Simulation summary

According to GGA-PBE, a HfZrN$_2$(110) slab (P4/mmm) (4.5 Å film) (remark: doubtful: it includes the strain energy of another functional's geometry) has a surface energy σ of 1.45 J m-2. According to HSE, a CsCl-type CsI(110) slab (Pm$\bar{3}$m) (6.4 Å film) has an E$_{vac}$ − E$_{CBM}$ of 1.27 eV. Experimentally, CsI (Pm-3m) has an electron affinity of 0.1 eV. At the MACE-MPA-0 (machine-learned potential) level, TiAl2 (Cmmm) shows a cell volume per atom of 15.8 Å³ per atom. In the lab, it shows a volume of 16.09 Å³/atom (diffraction). According to GGA-PBE, a neutral oxygen vacancy (V$_{O}$) (site 3 of 3) in Mg$_4$CdO$_5$ (R$\bar{3}$m) (40-atom cell) has a mean outward relaxation of the nearest neighbours around the defect of -0.014 Å and a maximum displacement of a host atom from its unrelaxed position of 0.129 Å. According to LDA, ordered In₀.₅Ga₀.₅AlO₃ (R3) (remark: doubtful: it includes the strain energy of another functional's geometry) has an enthalpy of formation of -2.64 eV per atom. According to LDA, W$_2$HfTiO$_8$ (Cmm2) has an average DOS within approximately ±0.4 eV of the Fermi level of 0.432 states/eV per atom. According to GGA-PBE, a neutral phosphorus vacancy (V$_{P}$) in Ga$_3$PSb$_2$ (P3m1) (24-atom cell) has an average DOS within approximately ±0.4 eV of the Fermi level of 0.268 states/eV per atom. According to LDA, iron on the copper site (Fe$_{Cu}$) (site 2 of 2) in CdCuO$_2$ (P3m1) (25% Fe) has an average DOS within approximately ±0.4 eV of the Fermi level of 0.591 states/eV per atom and a maximum spin magnetic moment on a single atom of 3.650 Bohr magnetons. According to r²SCAN, a Cd$_4$As$_2$S(11$\bar{2}$0) slab (P3m1) (4.4 Å film) has an ionization potential of 5.45 eV. At the MACE-MPA-0 (machine-learned potential) level, a neutral oxygen vacancy (V$_{O}$) (next to 1 Cd and 3 In) in MgCdIn$_4$O$_8$ (F$\bar{4}$3m) (28-atom cell, from the pure elements) shows a formation energy of 4.28 eV. According to PBE+D3(BJ), SnGe$_3$ (P6$_3$mc) has an average DOS within approximately ±0.4 eV of the Fermi level of 0.099 states/eV per atom. At the PET-OMAD-S (machine-learned potential) level, NaAgClBr (R3m) shows a cell volume per atom of 22.7 Å³ per atom. According to GGA-PBEsol, the (0001) surface of β-Si3N4 (P63/m) (7.3 Å film) (remark: doubtful: it includes the strain energy of another functional's geometry) has a surface energy σ of 2.90 J m-2. When Si3N4 (phase not stated) is measured, the mean surface energy is 1.8 J/m² (powder, clean, not oxidised). At the GGA-PBEsol level, neutral aluminum on the copper site (Al$_{Cu}$) in CuAl$_2$SiN$_4$ (P$\bar{6}$m2) (32-atom cell) shows an average DOS within approximately ±0.4 eV of the Fermi level of 0.113 states/eV per atom. At the HSE06@PBE level, an α-cristobalite SiO$_2$(001) slab (P4$_1$2$_1$2) (7.1 Å film) shows an E$_{vac}$ − E$_{CBM}$ of 4.07 eV. In the lab, SiO2 (amorphous) shows an electron affinity of 0.9 eV (298 K). At the GGA-PBE level, a Ni$_2$GeSi(010) slab (P2$_1$/m) (3.4 Å film) shows a surface energy σ of 1.37 J m-2. According to GGA-PBEsol, the (010) surface of VW (Cmmm) (4.4 Å film) has an average DOS within approximately ±0.2 eV of the Fermi level of 1.405 states/eV per atom. According to HSE06@PBE, a (11-20) film of BaSrO2 (about 8 Å thick ({110} on the underlying cubic axes), with Mg for the outermost Ba) has an ionization potential of 4.97 eV. According to GGA-PBE, a rock-salt ZrN(001) slab (9.2 Å film) has an average DOS within approximately ±0.2 eV of the Fermi level of 0.450 states/eV per atom. According to PBEsol+U, the neutral hydrogen interstitial (H$_{i}$) in zircon-type YVO$_4$ (36-atom cell) has a net spin magnetic moment per cell of 1 Bohr magnetons and a maximum spin magnetic moment on a single atom of 0.932 Bohr magnetons. According to SCAN, a zinc-blende AlN(110) slab (9.3 Å film) has an E$_{vac}$ − E$_{CBM}$ of 2.93 eV. In experiments on AlN (wurtzite, P63mc), the electron affinity is 1.9 eV (298 K). According to MS2, MoSiC$_2$ (R3m) has an average DOS within approximately ±0.4 eV of the Fermi level of 0.450 states/eV per atom. According to r²SCAN, silver on the cadmium site (Ag$_{Cd}$) in Cd$_2$Al$_5$ (I4/mmm) (1 in 10) has an average DOS within approximately ±0.4 eV of the Fermi level of 0.347 states/eV per atom. According to r²SCAN, aluminum on the tin site (Al$_{Sn}$) in hexagonal Mn$_3$Sn (1 in 6) has a cell length a of 5.722 Å, a cell length c of 4.581 Å, an avg. dopant–NN distance (12 neighbors) of 2.796 Å and a change in average atomic volume of -2.236 %. According to GGA-PBEsol, a Ti$_4$Al$_2$CN(10$\bar{1}$0) slab (P$\bar{3}$m1) (13.1 Å film) has a WF of 3.24 eV. According to PBE+D3(BJ), a neutral sulfur vacancy (V$_{S}$) (site 1 of 5) in Sn$_4$S$_5$Se$_3$ (P3m1) (36-atom cell) has a theoretical largest spacing between adjacent energy levels near the Fermi level of 0.608 eV and a theoretical gap between the highest occupied and lowest unoccupied levels of 0.608 eV. As measured, undoped SnS1.25Se0.75 (alloy, P-3m1) has an optical gap of 1.71 eV (300 K, piezoreflectance). At the GGA-PBE level, a neutral yttrium vacancy (V$_{Y}$) in YTaO$_4$ (P2$_1$) (24-atom cell) shows a net spin magnetic moment per cell of 1 Bohr magnetons and a maximum spin magnetic moment on a single atom of 0.355 Bohr magnetons. According to GGA-PBEsol, InGaSTe (C2) (remark: doubtful: the gap is so narrow that the bands may be crossed or inverted) has a theoretical bandgap energy of 0.10 eV. At the GGA-PBE level, the (001) surface of Ge (P43212) (10.5 Å film, hydrogen-capped) (remark: doubtful: it includes the strain energy of another functional's geometry) shows a γ (relative to bulk and molecular H$_2$) of 0.521 J m-2. At the PBE+D3(BJ) level, a neutral selenium vacancy (V$_{Se}$) (site 3 of 3) in WMo$_3$Se$_3$S$_3$Te$_2$ (Pm) (24-atom cell) shows a mean outward relaxation of the nearest neighbours around the defect of -0.033 Å and a maximum displacement of a host atom from its unrelaxed position of 0.046 Å. At the GGA-PBE level, HfTiV$_2$Si$_8$ (Cm) shows an average DOS within approximately ±0.4 eV of the Fermi level of 0.509 states/eV per atom and a mixing energy relative to TiVSi$_4$ and HfVSi$_4$ in the Amm2 structure of 10.41 meV atom⁻¹. At the GGA-PBEsol level, a thin film exposing the (110) face of KCl (about 9 Å thick, with Rb for the outermost K) shows an E$_{vac}$ − E$_{CBM}$ of 1.23 eV.